PtSSe, ultrathin sheet, two monolayers stacked with a 180° twist, selenium above selenium by HSEsol => theoretical band gap 1.26 eV
Bi2ScAlO6 (R3, No. 146), superlattice with 1/1 periodicity by DFT (PBE) => theoretical band gap 3.01 eV
Ge4SSeTe2 (Pm, No. 6) by rev-vdW-DF2 => theoretical band gap 0.29 eV
TiMoS4 (P-6m2, No. 187) by GFN1-xTB (tight binding) (remark: doubtful: it relaxed to a cell whose proportions differ from the given one's by over 8%) => theoretical band gap 0.17 eV
matlockite-type BaFI (P4/nmm, No. 129) by HSE06@PBE => theoretical band gap 5.03 eV
InGaTe2, sheet, two layers, turned 180°, Te over a hollow by SCAN => theoretical band gap 0.95 eV
Sb2SeTe2, ultrathin sheet, 180°-twisted bilayer, Te-on-Se stacking by HSE06@PBE => theoretical band gap 0.66 eV
PbBi2Te4, ultrathin sheet, parallel-stacked bilayer, Te on top of Te by hybrid DFT (HSE06) => theoretical band gap 1.31 eV
Bi2Te2Se, ultrathin sheet, two monolayers stacked with a 180° twist, tellurium above tellurium by revPBE+D3(BJ) => theoretical band gap 0.75 eV
WS2, ultrathin sheet, parallel-stacked bilayer, S on top of S by HSE06@PBE => theoretical band gap 2.21 eV
PtClBr, ultrathin sheet by PW91 => theoretical band gap 0.00 eV
bulk Janus 3R-MoSSe by HSE06@PBE => theoretical band gap 1.12 eV [expt.: MoSSe (P3m1): optical gap = 1.78 eV (film, 1 layer, 0 K, photoluminescence of the neutral exciton)]
AlSbO4 (P63mc, No. 186) by hybrid DFT (HSE06) => theoretical band gap 4.38 eV
WMoSe2S2 (P3m1), 4 + 4 superlattice by PBE0@PBE => theoretical band gap 1.82 eV [expt.: WMoSe2S2 (alloy, P63/mmc): optical gap = 1.74 eV (nanostructure, UV-Vis absorbance)]
In2SeS, sheet, two layers, turned 180°, S over Se by PBE+D3(BJ) => theoretical band gap 1.32 eV
GeC, ultrathin sheet, bilayer, 180° twist, C above a hollow site by hybrid DFT (HSE06) => theoretical band gap 1.84 eV